Calculated properties

* Mg3VIr4 in R-3m: r2SCAN (remark: doubtful) lattice constant c 21.14 Å
* Ti6O in P-31c, biaxially strained by +1.2% in the (10-10) plane: r2SCAN lattice constant c 9.576 Å, density 4.662 g/cm³, mean distance to the nearest neighbour 2.097 Å, shortest distance from Ti to its first shell of neighbours 2.092 Å, longest distance from Ti to its first shell of neighbours 2.105 Å, strain normal to the (10-10) plane -1.419 % [experiment: unstrained Ti6O (P-31c): a = 5.14, c = 9.48 Å (diffraction)]
* Hf2ScN in P63/mmc, -3% biaxial strain in the (10-10) plane: r2SCAN lattice constant c 15.19 Å, density 10.26 g/cm³, mean distance to the nearest neighbour 2.440 Å, shortest distance from Hf to its first shell of neighbours 2.217 Å, longest distance from Hf to its first shell of neighbours 2.273 Å, strain normal to the (10-10) plane 1.663 %
* BaScB2O6 in R-3, [1-100] axis strained uniaxially by +1%: r2SCAN lattice constant c 16.78 Å, density 3.786 g/cm³, mean distance to the nearest neighbour 1.593 Å, shortest distance from Ba to its first shell of neighbours 2.946 Å, longest distance from Ba to its first shell of neighbours 3.392 Å, mean transverse strain -0.364 %
* URhGa5 in P4/mmm, [100] axis strained uniaxially by +0.8%: r2SCAN lattice constant c 6.701 Å, density 9.230 g/cm³, mean distance to the nearest neighbour 2.650 Å, shortest distance from U to its first shell of neighbours 2.934 Å, longest distance from U to its first shell of neighbours 3.350 Å, mean transverse strain -0.160 % [experiment: unstrained URhGa5 (HoGa5Co type, P4/mmm): a = 4.299, c = 6.8 Å]
* Al3B4N7 in R3m, [11-20] axis strained uniaxially by +1%: r2SCAN lattice constant c 48.20 Å, density 3.338 g/cm³, mean distance to the nearest neighbour 1.615 Å, shortest distance from B to its first shell of neighbours 1.519 Å, longest distance from B to its first shell of neighbours 1.724 Å, mean transverse strain -0.222 %
* CaAuSb in P63mc, biaxially strained by +2.4% in the (10-10) plane: r2SCAN lattice constant c 8.293 Å, density 7.615 g/cm³, mean distance to the nearest neighbour 2.877 Å, shortest distance from Au to its first shell of neighbours 2.711 Å, longest distance from Au to its first shell of neighbours 3.448 Å, strain normal to the (10-10) plane -1.554 %
* Sb2Te3 in R-3c, [1-100] axis strained uniaxially by +2%: r2SCAN (remark: doubtful) lattice constant c 21.45 Å, mean distance to the nearest neighbour 2.938 Å, longest distance from Sb to its first shell of neighbours 3.313 Å, mean transverse strain -0.535 %